When Mn2Ni2H (space group Cmce) is calculated with r2SCAN meta-GGA, the formation energy is -0.2 eV/atom.

We ran r2SCAN meta-GGA on BaZnGe (space group P63/mmc) and found that its total magnetic moment per atom is 0.0 μB per atom.

When Hf3W2Tc4Zn (space group P4/mmm) is calculated with a learned potential, quasi-harmonic to first order, on a structure that the potential relaxed and DFT didn't, the MLIP-predicted c-axis CTE at room temperature is 7.9 ppm/°C.

When Ga2S3 (space group Cmc21) (no spin) is calculated with r²SCAN+rVV10, the theoretical density is 3.63 g/cm3 and the crystal binding energy relative to isolated atoms is 3.86 eV/atom. As measured, Ga2S3 (Cc) has a cohesive energy of 3.92 eV per atom (heats of formation). As measured, Ga2S3 (α, monoclinic, Cc) has a density of 3.74 g/cm³.

We ran r²SCAN+rVV10 on Cu2Te3 (space group P2_1/m) (without spin polarization) and found that its average volume per atom is 25 Å^3/atom.

We ran r2SCAN meta-GGA on Hf2ZnSi4 (space group Cmcm) and found that its total magnetic moment per atom is 0.0 μB per atom.

We ran r2SCAN meta-GGA on SrMo2O5 (space group C2/m) and found that its theoretical density is 6.20 g/cm3, its energy relative to the most stable decomposition products is 63 meV/atom, its crystal binding energy relative to isolated atoms is 5.85 eV/atom and its total DOS at the Fermi energy is 0.13 per eV per atom.

We ran r2SCAN meta-GGA on SrIrO4 (space group P2_1/c) and found that its maximum local magnetic moment is 0.91 μB, its magnetization is 0.00 T and its FM stabilisation energy against the most favourable competing order is -142 meV per magnetic atom.

We ran r2SCAN meta-GGA on Fe9Sn (space group P4/mmm) and found that its K0 is 137 GPa.

We ran r²SCAN+U on HgFeMoO4 (space group I-4m2) and found that its theoretical density is 4.33 g/cm3 and its energy relative to the most stable decomposition products is 93 meV/atom.

When Li4MoO5 (space group P-1) is calculated with r2SCAN meta-GGA, the total magnetic moment per atom is 0.0 μB per atom.

We ran r²SCAN+U+rVV10 on Fe14O21·3H2O (space group C2) and found that its energy relative to the most stable decomposition products is 49 meV/atom.

When spinel ZnSc2S4 is calculated with G0W0@r²SCAN (with r²SCAN's spin-orbit coupling added), the calculated difference between the direct and fundamental band gaps (G0W0+SOC) is 0.00 eV.

We ran r²SCAN+rVV10 on Y4As2Se3 (space group P6_3/mmc) and found that its total magnetic moment per atom is 0.0 μB per atom.

We ran r2SCAN meta-GGA on AgGaS2 (space group P3m1) and found that its average volume per atom is 19 Å^3/atom. In the lab, AgGaS2 (I-42d) shows a volume of 21.15 Å³/atom (diffraction).

When Ti5Fe6Ga (space group Cmmm) (double counting: fixed, bands: pbesol, kelvin: 600) is calculated with PBEsol+DMFT at 600 K with a fixed double counting, paramagnetic, the DMFT gap in the paramagnetic phase is 0.0 eV, the correlation-induced mass enhancement calculated with DMFT is 1.27, the linear specific-heat coefficient γ (DMFT, per f.u.) is 16.5 mJ/(mol K²), the maximum persistent local moment μ_loc (one Cartesian component, paramagnetic DMFT) is 0.16 μB and the largest instantaneous local magnetic moment along one axis from DMFT is 1.67 μB.

We ran r2SCAN meta-GGA on KAl2SbO6 (space group Cmcm) and found that its calculated E_gap is 4.6 eV.

When Mo4CH2 (space group Pbam) is calculated with GGA-PBEsol, the shear modulus is 177 GPa and the E-modulus is 442 GPa.

We ran r2SCAN meta-GGA on RhSF (space group P2/m) and found that its calculated E_gap is 0.0 eV.

We ran the learned potential PET-OMATPES, at its own relaxed structure and not DFT's on CeCo2PN (space group Cmcm) and found that its MLIP-relaxed volume is 12.61 Å^3/atom, its E_f (MLIP energies, MLIP-relaxed geometries) is -0.988 eV/atom and its formation energy with respect to competing phases, with relaxations and energies from the same ML interatomic potential is 49 meV/atom.

We ran r2SCAN meta-GGA on SrTiO (space group Amm2) and found that its theoretical density is 4.54 g/cm3, its energy relative to the most stable decomposition products is 205 meV/atom, its crystal binding energy relative to isolated atoms is 4.90 eV/atom and its total DOS at the Fermi energy is 0.28 per eV per atom.

We ran r²SCAN+rVV10 on Ti2RuO7 (space group P4_2/mnm) and found that its average volume per atom is 11 Å^3/atom.

We ran r²SCAN+rVV10 on Ni2Sb2Se5 (space group P-3m1) and found that its maximum local magnetic moment is 1.25 μB, its magnetization is 0.00 T, its absolute value of the spin polarization at EF is 0.00 % and its FM stabilisation energy against the most favourable competing order is -148 meV per magnetic atom.

When ScCoRhSn (space group F-43m) is calculated with r2SCAN meta-GGA, the formation energy is -0.7 eV/atom.

When Mg3O2S (space group C2/m) is calculated with r²SCAN+rVV10, the formation energy is -2.5 eV/atom.

When MgAlGeN3 (space group P6_1) is calculated with r2SCAN meta-GGA, the average volume per atom is 11 Å^3/atom.

We ran r2SCAN meta-GGA on KMn4IrAs2 (space group P4/mmm) and found that its average volume per atom is 22 Å^3/atom.

We ran r2SCAN meta-GGA on NaReSiO6 (space group C2/c) and found that its average volume per atom is 15 Å^3/atom.

When V5S8 (space group C2/m) is calculated with DFT (HSE06), the HSE06 starting-point band gap for G0W0 is 1.01 eV.

When Ni4SbAs3 (space group Cmcm) is calculated with r2SCAN meta-GGA, the total magnetic moment per atom is 0.0 μB per atom.

When CaMnTiN3 (space group P4/nmm) is calculated with r2SCAN meta-GGA, the total magnetic moment per atom is 0.0 μB per atom.

When LaSc3InN5 (space group P1) is calculated with r2SCAN meta-GGA, the theoretical density is 5.31 g/cm3, the energy relative to the most stable decomposition products is 70 meV/atom, the crystal binding energy relative to isolated atoms is 5.80 eV/atom and the total DOS at the Fermi energy is 0.18 per eV per atom.